crystal; space group; case; theory; remark; mean electron mass [electron masses]; experiment
Al4Te2SeS; Pm; -; PBE+D3(BJ); -; 0.50; -
ZnGeN2; R-3m; -; GGA-PBE; -; 0.43; -
cubic KZnF3; -; -0.75% strain applied along the [001] axis; r²SCAN; -; 0.46; -
Cu2InAlO4; C2/m; +1% biaxial (010) strain at constant perpendicular cell length; PBE+U+D3; -; 0.43; -
SrAl2B2S7; R32; -; rSCAN; -; 0.96; -
ordered Hf0.25Zr0.75O2; P-42m; (110) biaxial strain, ε = -1%; GGA-PBEsol; -; 0.77; -
columbite TiO2; -; -; vdW-DF-cx; doubtful; 1.94; TiO2 (anatase, I41/amd): electron mass 1 m_e (single crystal)
Ge3Si3N8; Cc; +2.4% biaxial strain in the (001) plane, other dimensions held; DFT-LDA; -; 0.38; -
InGaAl4P6; C222; -1.5% uniaxial strain along [010]; GGA-PBEsol; -; 0.35; -
MgInAlO4; Imma; -2% uniaxial strain along [001]; GGA-PBEsol; -; 0.30; -
Cs2PbSnI6; Pmc2_1; +1.5% biaxial (001) strain at constant perpendicular cell length; DFT-LDA; -; 0.47; -
cubic CsSnBr3; Pm-3m; -; GGA-PBEsol; doubtful: the gap is so narrow that the bands may be inverted; 0.07; -
ScGaO3; Cm; (010) biaxial strain, ε = -1.6%; GGA-PBE; -; 0.40; -
CuAlTi2O6; R3; (0001) biaxial strain, ε = -1.5%; rev-vdW-DF2; doubtful; 2.89; -
CdTe; -; +2.4% strain applied along the [110] axis; GLLB-SC; -; 0.08; unstrained CdTe (F-43m): electron mass 0.096 m_e
ordered MoS1.5Te0.5; Pmn2_1; -; optB86b-vdW; doubtful; 0.52; -
CdZnGeO4; Imma; +1.5% biaxial (010) strain at constant perpendicular cell length; GGA-PBEsol; -; 0.18; -
In3GaAl3P7; Cm; lattice fixed to that of In3GaAl3As7; GGA-PBEsol; -; 0.07; -
MgAg2SiS4; I-4; -; DFT-LDA; -; 0.21; -
MgSnO2; Pm; at p = 7.5 GPa; optB88-vdW; -; 0.51; -
HfGeO4; P-42_1m; -; r²SCAN; -; 0.47; -
Ti3SiO8; P2/m; (001) biaxial strain, ε = -3.6%; GGA-PBEsol; doubtful; 1.00; -
ordered In0.5Al0.5Se; Cm; -1% strain applied along the [100] axis; PBE+D3(BJ); doubtful; 0.24; -
Ag3AsS3; R3c; (0001) biaxial strain, ε = -3.6%; TPSS; doubtful; 0.40; -
HfGeSiO6; P2; -; GGA-PBEsol; -; 0.88; -
TiSiC2; P6_3mc; -3% strain applied along the [1-100] axis; PW91; -; 0.40; -
LaScSi2O7; C2; (010) biaxial strain, ε = +0.8%; GGA-PBEsol; -; 2.16; -
wurtzite ZnS; -; -; GLLB-SC; -; 0.20; electron mass 0.28 m_e (experimental value quoted from Madelung's 1992 compilation)
spinel Sn3N4; -; -; GGA-PBE; doubtful: the gap is so narrow that the bands may be inverted; 0.07; -
Ru4Ge3Si; R3; -; LAK; doubtful: the gap is so narrow that the bands may be inverted; 1.34; -
Ge5Si9; R3m; +1.5% strain applied along the [0001] axis; DFT-LDA; -; 0.26; -
ScInO3; R3c; -; GGA-PBEsol; -; 0.39; -